Computed values

Experiment gives SrTiO3 (Pm-3m) a density of 5.13 g/cm³ (synthetic). Within DFT-PBEsol, strontium titanium trioxide (SrTiO₃) in P4mm is found to have a lattice constant a of 3.893 Å, a lattice constant c of 3.906 Å, a density of 5.146 g/cm³, a mean distance to the nearest neighbour of 2.079 Å, a shortest distance from Sr to its first shell of neighbours of 2.716 Å and a longest distance from Sr to its first shell of neighbours of 2.799 Å.

BN₂Sb in C2/m was studied in rVV10, where its lattice constant a equals 16.05 Å, its lattice constant b equals 2.855 Å, its lattice constant c equals 4.998 Å, its density equals 4.729 g/cm³, its mean distance to the nearest neighbour equals 1.626 Å and its β of the conventional cell equals 99.89 °.

Experimentally, unstrained LiNbO3 (trigonal 3m, R3c) has a density of 4.64 g/cm³ (single crystal). lithium metaniobate (LiNbO₃) in P2₁/c (uniaxial [010] strain of -3%) was studied in DFT-PBEsol, where its lattice constant a equals 6.302 Å, its lattice constant b equals 7.945 Å, its lattice constant c equals 9.481 Å, its density equals 4.138 g/cm³, its mean distance to the nearest neighbour equals 1.900 Å and its shortest distance from Li to its first shell of neighbours equals 1.900 Å.

Within DFT-PBE, GeHf₂Si₂Zr in Cmmm (at p = 15 GPa) is found to have a lattice constant a of 3.834 Å, a lattice constant b of 4.520 Å, a lattice constant c of 11.35 Å, a density of 9.744 g/cm³, a mean distance to the nearest neighbour of 2.675 Å and a mean distance from the Hf site to its 12 nearest neighbours of 2.869 Å.

Measurements on PbSnF4 (tetragonal, P4/nmm) find a density of 6.57 g/cm³ (X-ray density). Within DFT (r2SCAN), lead tin tetrafluoride (PbSnF₄) in C222₁ is found to have a lattice constant a of 7.110 Å, a lattice constant b of 7.231 Å, a lattice constant c of 8.183 Å, a density of 6.346 g/cm³, a mean distance to the nearest neighbour of 2.200 Å and a shortest distance from Sn to its first shell of neighbours of 2.110 Å.

Sm6V2Ga in Immm was studied in DFT-PBE, where its lattice constant a equals 9.877 Å, its lattice constant b equals 9.919 Å and its lattice constant c equals 10.06 Å.

S₄SeZn₅ in R3m was studied in DFT-PBE, where its lattice constant a equals 3.892 Å, its lattice constant c equals 47.68 Å, its density equals 4.255 g/cm³ and its mean distance to the nearest neighbour equals 2.367 Å.

Within DFT (LDA), CO₆Si₂ in C2 (biaxially strained by -1.5% in the (001) plane) is found to have a lattice constant a of 7.360 Å, a lattice constant b of 4.730 Å, a lattice constant c of 5.088 Å, a density of 3.079 g/cm³, a mean distance to the nearest neighbour of 1.477 Å and a shortest distance from O to its first shell of neighbours of 1.374 Å.

In the lab, Ti (P6/mmm) shows a = 4.614, c = 2.832 Å (omega, polycrystal, metastable phase retained after 11 GPa shock, high purity, neutron diffraction). In the lab, Ti (P63/mmc) shows a density of 4.5 g/cm³ (wire). Ti in P6/mmm was studied in DFT-PBEsol, where its lattice constant a equals 4.513 Å, its lattice constant c equals 2.797 Å, its density equals 4.834 g/cm³ and its mean distance to the nearest neighbour equals 2.669 Å.

Within DFT (r2SCAN), MoV3O8 in C2/m (-1.5% biaxial strain in the (001) plane) is found to have a lattice constant a of 9.080 Å, a lattice constant b of 5.682 Å, a lattice constant c of 4.684 Å, a density of 5.178 g/cm³, a mean distance to the nearest neighbour of 1.930 Å and a shortest distance from V to its first shell of neighbours of 1.925 Å.

AlCu₂Ni in P2/m (biaxially strained by -0.5% in the (001) plane) was studied in DFT-PBE, where its lattice constant a equals 4.207 Å, its lattice constant b equals 2.716 Å, its lattice constant c equals 4.375 Å, its density equals 7.317 g/cm³, its mean distance to the nearest neighbour equals 2.504 Å and its shortest distance from Ni to its first shell of neighbours equals 2.504 Å.

As measured, W2C (Pbcn) has a = 4.719, b = 6.017, c = 5.181 Å (single crystal, single-crystal X-ray diffraction, on the paper's own axes). As measured, unstrained W2C (close-packed hexagonal, P63/mmc) has a density of 17.2 g/cm³. W2C in Pbcn (-1.6% biaxial strain in the (001) plane) was studied in DFT-PBE, where its lattice constant a equals 4.674 Å, its lattice constant b equals 6.005 Å, its lattice constant c equals 5.303 Å, its density equals 16.94 g/cm³, its mean distance to the nearest neighbour equals 2.099 Å and its shortest distance from C to its first shell of neighbours equals 2.099 Å.

Ge₃PbS₂Se₂ in Imm2 was studied in DFT-PBE, where its lattice constant a equals 5.695 Å, its lattice constant b equals 5.735 Å, its lattice constant c equals 11.76 Å, its density equals 5.598 g/cm³ and its mean distance to the nearest neighbour equals 2.626 Å.

Within DFT-PBE, Hf3NbC4 in Pm-3m (at 16 GPa) is found to have a lattice constant a of 4.517 Å, a density of 12.19 g/cm³, a mean distance to the nearest neighbour of 2.258 Å, a shortest distance from Nb to its first shell of neighbours of 2.258 Å, a longest distance from Nb to its first shell of neighbours of 2.258 Å and a change in volume of -5.424 %.

Within PBE+U, FeIr₂O₁₂Sr₇ in R32 is found to have a lattice constant a of 9.797 Å and a lattice constant c of 11.59 Å.

LaNi₃Si₂ in Imma was studied in DFT-PBE, where its lattice constant a equals 6.663 Å, its lattice constant b equals 9.681 Å and its lattice constant c equals 5.522 Å.

In the lab, K2SnCl6 (Fm-3m) shows a = 9.988 Å and a density of 2.71 g/cm³ (cubic). Within DFT (r2SCAN), cubic K2SnCl6 in Fm-3m is found to have a lattice constant a of 9.998 Å, a density of 2.723 g/cm³, a mean distance to the nearest neighbour of 2.684 Å, a shortest distance from Sn to its first shell of neighbours of 2.441 Å and a longest distance from Sn to its first shell of neighbours of 2.441 Å.

AlB2N3 in Cmc21 (-1.6% biaxial strain in the (010) plane) was studied in DFT (r2SCAN), where its lattice constant a equals 2.680 Å, its lattice constant b equals 14.72 Å, its lattice constant c equals 4.293 Å, its density equals 3.554 g/cm³, its mean distance to the nearest neighbour equals 1.608 Å and its shortest distance from B to its first shell of neighbours equals 1.563 Å.

Measurements on PtSc (Pm-3m) find a = 3.27 Å (CsCl type). B2 PtSc in Pm-3m was studied in DFT-PBEsol, where its lattice constant a equals 3.263 Å, its density equals 11.48 g/cm³ and its mean distance to the nearest neighbour equals 2.825 Å.

IrPtNi2Si4 in Pm (-1.2% biaxial strain in the (100) plane) was studied in DFT-PBEsol, where its lattice constant a equals 5.295 Å, its lattice constant b equals 3.407 Å, its lattice constant c equals 5.811 Å, its density equals 9.773 g/cm³, its mean distance to the nearest neighbour equals 2.324 Å and its shortest distance from Ni to its first shell of neighbours equals 2.269 Å.

Within DFT-PBE, IrNi₃Si₄ in Pm (biaxially strained by +2% in the (100) plane) is found to have a lattice constant a of 5.169 Å, a lattice constant b of 3.428 Å, a lattice constant c of 5.950 Å, a density of 7.571 g/cm³, a mean distance to the nearest neighbour of 2.336 Å and a shortest distance from Ir to its first shell of neighbours of 2.373 Å.

RuAl7 in C2/m (at 3 GPa) was studied in DFT-PBEsol, where its lattice constant a equals 9.451 Å, its lattice constant b equals 5.482 Å, its lattice constant c equals 4.814 Å, its density equals 4.089 g/cm³, its mean distance to the nearest neighbour equals 2.684 Å and its mean distance from the Ru site to its 12 nearest neighbours equals 2.730 Å.

Within DFT-PBEsol, C₄Ge₃Si₇ in Imm2 (biaxially strained by -2.4% in the (001) plane) is found to have a lattice constant a of 3.110 Å, a lattice constant b of 24.50 Å, a lattice constant c of 4.933 Å, a density of 4.087 g/cm³, a mean distance to the nearest neighbour of 1.992 Å and a shortest distance from C to its first shell of neighbours of 1.888 Å.

Within DFT (r2SCAN), Ti2N2O in Cmc21 (-1% biaxial strain in the (100) plane) is found to have a lattice constant a of 10.14 Å, a lattice constant b of 5.957 Å, a lattice constant c of 5.380 Å, a density of 2.856 g/cm³, a mean distance to the nearest neighbour of 1.850 Å and a shortest distance from N to its first shell of neighbours of 1.897 Å.